DFT results

compound & symmetry & system & method & remark & result & expt. \\
\hline
Cd₃MgSeTe₃ & Cm, monoclinic & - & DFT-PBEsol & doubtful & one-third of the trace of the high-frequency dielectric tensor 7.649; n∞ (orientational average) 2.766 & - \\
B1 NbC & - & +0.75% uniaxial strain along [111] & DFT (LDA) & - & V/N 11.1 Å³ per atom & unstrained NbC (Fm-3m): volume 11.16 Å³/atom (diffraction) \\
MoCrTa₄Ti₄ & P-1, triclinic & - & DFT-PBEsol & - & enthalpy of formation -0.01 eV per atom & - \\
Bi₂As₃P₃S₁₂ & Pm, monoclinic & - & r2SCAN+D3(BJ) & - & enthalpy of formation -0.20 eV per atom & - \\
Ga₂AgLiTe₄ & I-4, tetragonal & - & PET-OMAD-S (machine-learned potential) & - & G_Hill 15.29 GPa; Young's modulus E in the Hill approximation 40.20 GPa; max. Γ phonon freq. (computed cell) 332.6 cm^-1; energy relative to the composition-weighted average of LiGaTe₂ and AgGaTe₂ in their I-42d forms -0.929 meV per atom; ν (Hill average) 0.315; longitudinal sound speed in the polycrystalline material 3.246 km s⁻¹ & - \\
InPdPtSc & F-43m, cubic & -2.4% biaxial strain in the (111) plane & MACE-MPA-0 (machine-learned potential) & without LO-TO splitting & maximum zone-center phonon frequency (no LO-TO splitting) 206 cm^-1 & - \\
hexagonal close-packed Ru & - & +3% uniaxial strain along [0001], other dimensions held & DFT (LDA) & - & density of states within about 0.2 eV of the Fermi energy 0.811 states/eV per atom; average band velocity magnitude at EF 6.537 10⁵ m/s; uniaxial tensile stress (negative in compression) 20.26 GPa & - \\
MgAgLiSiSe₃Te & P1, triclinic & - & DFT (r2SCAN) & - & V/N 25.7 Å³ per atom & - \\
AuCNS & R3m, rhombohedral & - & DFT (r2SCAN) & - & V/N 21.2 Å³ per atom & - \\
Cd₆Te₃S₂Se & Cm, monoclinic & - & SevenNet-0 (machine-learned potential) & - & V/N 31.6 Å³ per atom & - \\
In₂Rh & I4/mcm, tetragonal & - & PBEsol+DMFT & - & long-time d-shell moment in the paramagnet (maximum over sites) 0.053 Bohr magnetons; instantaneous d-shell moment (maximum over sites) 1.143 Bohr magnetons; mass enhancement m*/m 1.056 & - \\
PdRh₂LaB & P4/mmm, tetragonal & - & DFT (r2SCAN) & - & V/N 15.8 Å³ per atom & - \\
SrPt2As2 & I4/mmm & - & revTPSS & - & calculated energy band gap 0.00 eV & SrPt2As2 (CaBe2Ge2 type, P4/nmm): band gap 0 eV (a metal, no gap) \\
MoW₂TaP₄ & P-6m2, hexagonal & - & DFT (r2SCAN) & - & density of states within about 0.2 eV of the Fermi energy 0.391 states/eV per atom & - \\
Co₁₀SiGe & C2/m, monoclinic & - & DFT (r2SCAN) & - & enthalpy of formation -0.05 eV per atom & - \\
InGeSb & P3m1 & - & DFT-PBEsol & - & V/N 25.2 Å³ per atom & - \\
In₄AsBi₃ & P-43m, cubic & - & OFR2 & - & enthalpy of formation -0.07 eV per atom & - \\
InNb₆V & Pm-3, cubic & - & AM05+SOC & - & density of states within about 0.2 eV of the Fermi energy 1.055 states/eV per atom & - \\
Pd₅Ta & Cmmm, orthorhombic & +2.4% biaxial strain in the (010) plane, other dimensions held & r2SCAN+D3(BJ)+SOC & - & density of states within about 0.2 eV of the Fermi energy 0.497 states/eV per atom; strain energy Es 23.10 meV per atom; mean biaxial stress (tension positive) 9.706 GPa & - \\
CuNiLaCa & Amm2, orthorhombic & - & PBEsol+SOC & - & density of states within about 0.2 eV of the Fermi energy 0.765 states/eV per atom; average band velocity magnitude at EF 3.342 10⁵ m/s & - \\
TiZrSe₄ & P2/m, monoclinic & -3% uniaxial strain along [010] & optB88-vdW & without LO-TO splitting & maximum zone-center phonon frequency (no LO-TO splitting) 277 cm^-1 & - \\
In₅AlGa₂N₈ & P1, triclinic & - & DFT (r2SCAN) & - & V/N 13.7 Å³ per atom & - \\
ScAgZn2 & F-43m & - & DFT-PBEsol & - & enthalpy of formation -0.28 eV per atom & - \\
BaSiF₆ & R-3, rhombohedral & - & DFT-PBEsol & - & V/N 14.2 Å³ per atom & BaSiF6 (R-3m): volume 13.08 Å³/atom (diffraction) \\